First-principles data

[N12-SX] Cs3Ag2I (P4/mmm), +1.5% uniaxial strain along [100]: calculated smallest direct gap = 1.337 eV
[hybrid DFT (HSE06)] Pb2 Se3 (C2/c, monoclinic), lattice parameters set to Pb2Te3 values: calculated smallest direct gap = 1.228 eV
[DFT-PBEsol] Al1 B4 N5 (I-4, tetragonal), uniaxially strained by +3% along [001]: calculated smallest direct gap = 4.221 eV
[hybrid DFT (HSE06)] cubic BaZrO3 (Pm-3m): calculated smallest direct gap = 4.984 eV; vs experimental value: smallest direct gap = 4.89 eV (cubic perovskite, UV-visible transmittance)
[evGW@r2SCAN] Hf2 S8 Sn1 Zr1 (P1, triclinic), at 1 gigapascals: calculated smallest direct gap = 1.890 eV
[DFT (LDA)] orthorhombic bismuth tantalate: calculated smallest direct gap = 3.004 eV; vs experimental value: BiTaO4 (P-1): band gap = 3.06 eV (powder, UV-vis diffuse reflectance)
[PBE0] ordered W0.75Mo0.25O3 (I4mm, tetragonal), uniaxially strained by +2.4% along [100]: calculated smallest direct gap = 2.089 eV, median energy of the optical transitions = 6.351 eV
[PBEsol+D3(BJ)] InSe, sheet, -0.8% uniaxial strain along a shortest lattice vector: calculated smallest direct gap = 2.030 eV
[DD-r2SCANH] Li1 Na2 P1 Se4 (I-4, tetragonal): calculated smallest direct gap = 3.074 eV, median energy of the optical transitions = 7.560 eV
[BLYP] Ag5 La1 S4 (C2/m, monoclinic): calculated smallest direct gap = 0.360 eV
[DFT (LDA)] C4H12F4O2Te2Pb2 (P-1), at 4.5 GPa: calculated smallest direct gap = 2.933 eV
[hybrid DFT (HSE06)] mercury tungstate (HgWO4) (I41/a, tetragonal): calculated smallest direct gap = 3.519 eV
[r2SCAN+D3(BJ)] barium copper sulfur fluoride (BaCuSF) (P4/nmm, tetragonal): calculated smallest direct gap = 1.869 eV; vs experimental value: band gap = 3.2 eV (optical measurement)
[HSE06@PBE] AlTe (C2/m): calculated smallest direct gap = 2.282 eV
[DFT (r2SCAN)] Pb3HgS3Se (R3m): calculated smallest direct gap = 0.865 eV
[HISS] Ag2 Mg1 S1 Sn1 Te3 (Cc, monoclinic): calculated smallest direct gap = 1.231 eV, hole mass (harmonic mean over directions) = 0.339 m_e
[hybrid DFT (HSE06)] ordered Mg0.5Zn0.5GaAlO4 (Imm2, orthorhombic), (001)-plane biaxial strain: -1.5%: calculated smallest direct gap = 5.559 eV, median energy of the optical transitions = 13.72 eV, energy relative to the unstrained cell = 3.771 meV/atom, mean in-plane stress, positive in tension = -4.035 GPa
[hybrid DFT (HSE06)] Ga1 In1 S3 (P61, hexagonal), uniaxially strained by -1.5% along [0001]: calculated smallest direct gap = 3.304 eV, energy relative to the unstrained cell = 1.090 meV/atom, uniaxial stress, positive in tension = -0.780 GPa; vs experimental value: unstrained Ga1 In1 S3 (P61): band gap = 2.73 eV (imaging spectroscopic ellipsometry)
[hybrid DFT (HSE06)] Ag1 Al1 Li1 S4 Sc1 (I-4, tetragonal), lattice parameters set to LiAgAlGaS4 values: calculated smallest direct gap = 3.752 eV, shear modulus (Hill average) = 13.56 GPa, Young's modulus (Hill average) = 37.95 GPa, elastic constant C11 = 78.89 GPa, elastic constant C12 = 59.56 GPa, elastic constant C13 = 57.72 GPa
[hybrid DFT (HSE06)] O1 Pb1 Te1 Zn1 (P63mc, hexagonal): calculated smallest direct gap = 2.682 eV
[N12] 8H-zinc sulfide, (11-20)-plane biaxial strain: -2.4%: calculated smallest direct gap = 2.503 eV; vs experimental value: unstrained ZnS (8H, P63mc): band gap = 3.83 eV
[rev-vdW-DF2] C2H2N2S2 (Pbca, orthorhombic), at 3 gigapascals (remark: doubtful: the cells may differ in a second way, such as a distortion that only some of them made, so their differences needn't come from the stated change): calculated smallest direct gap = 2.621 eV
[DFT-PBEsol] ordered CuAl0.5In0.5O2 (R-3m, rhombohedral): calculated smallest direct gap = 0.987 eV
[hybrid DFT (HSE06)] ordered Ag2Cd0.5Hg0.5SnS2Se2 (P1, triclinic), at 2 gigapascals: calculated smallest direct gap = 0.931 eV